Crystal, Symmetry, Case, Theory, Remark, Result, experiment
ScPb2TaO6, Pmm2, +2% biaxial strain in the (001) plane, HSE03, -, calculated minimum direct energy gap 3.466 eV, -
ScZr₂C₃, "I4/mmm, no. 139", "+4.5% biaxial strain in the (110) plane, other dimensions held", BLYP, -, "near-Fermi-level density of states (DOS, window half-width ≈ 0.2 eV) 0.393 states/eV per atom; strain energy E_s 65.96 meV/atom; average of the two in-plane principal stresses (tension taken as positive) 15.46 GPa", -
CuCrO2, C2/m, -, DFT (PBEsol), -, CBM effective mass 0.89 mₑ, -
Na₃Cl₂Br, "P-6m2, no. 187", +3% biaxial strain in the (0001) plane, DFT (r2SCAN), -, V/N 24.6 Å^3/atom, -
lutetium(III) fluoride, "P-3m1, no. 164", at 4 GPa, DFT (PBEsol), without LO-TO splitting, maximum zone-center phonon frequency (no LO-TO splitting) 472 cm^-1, "LuF3 (Pnma) at ambient pressure: highest zone-centre phonon = 528 cm⁻¹ (295 K, polarized Raman)"
cinnabar-phase cadmium(II) telluride, -, -, PET-OMat-S (machine-learned potential), -, V/N 32.3 Å^3/atom, CdTe (F-43m): volume = 34.01 Å³/atom (diffraction)
InCrBr₃, "P2₁/c, no. 14", -1% biaxial strain in the (001) plane, rev-vdW-DF2, doubtful: the gap is so narrow that the bands may be inverted, hole effective mass m_h* harmonically averaged over directions 1.515 mₑ, -
WSiC2, Cm, "+1% uniaxial strain along [100], other dimensions held", DFT (r2SCAN), -, strain energy E_s 1.499 meV/atom; stress along the uniaxial loading direction (positive for tension) 4.185 GPa, -
corundum-type dititanium trioxide, "R-3c, no. 167", -1% biaxial strain in the (10-10) plane, GFN1-xTB (tight binding), -, "near-Fermi-level density of states (DOS, window half-width ≈ 0.2 eV) 1.759 states/eV per atom; strain energy E_s 0.780 meV/atom; average of the two in-plane principal stresses (tension taken as positive) -2.183 GPa", -
CaTi₂S₄, "Fd-3m, no. 227", -, DFT (PBEsol), -, formation energy per atom -1.46 eV atom⁻¹, -
hcp yttrium, -, -0.75% uniaxial strain along [11-20], DFT (r2SCAN), -, lowest optical phonon frequency at Γ (imaginary shown as negative) 85.45 cm^-1, -
mercury gallium sulfide, "P-42m, no. 111", -, DFT (PBE), -, formation energy per atom -0.54 eV atom⁻¹, -
MgH₄ZnO₄, "P2/m, no. 10", +1.2% biaxial strain in the (100) plane, MACE-MPA-0+D3(BJ) (machine-learned potential), -, V/N 8.3 Å^3/atom, -
NaMnAs, "P4/nmm, no. 129", +1.2% biaxial strain in the (110) plane, MACE-MPA-0+D3(BJ) (machine-learned potential), -, strain energy E_s 1.476 meV/atom; average of the two in-plane principal stresses (tension taken as positive) 1.065 GPa, -
HfTi₂IrSi₄, "Pm, no. 6", -1.5% biaxial strain in the (001) plane, DFT (PBEsol), -, a-axis lattice constant 4.902 angstrom; unit-cell edge length b 3.723 angstrom; c-axis lattice parameter 6.407 angstrom; calculated density 8.221 g cm⁻³; ⟨d_NN⟩ 2.470 angstrom; distance from titanium to the closest atom in its first coordination shell 2.498 angstrom, -
strontium magnesium tetrafluoride, "P4/mmm, no. 123", -, PET-MAD-S 1.6 (machine-learned potential), without LO-TO splitting, maximum zone-center phonon frequency (no LO-TO splitting) 428 cm^-1, -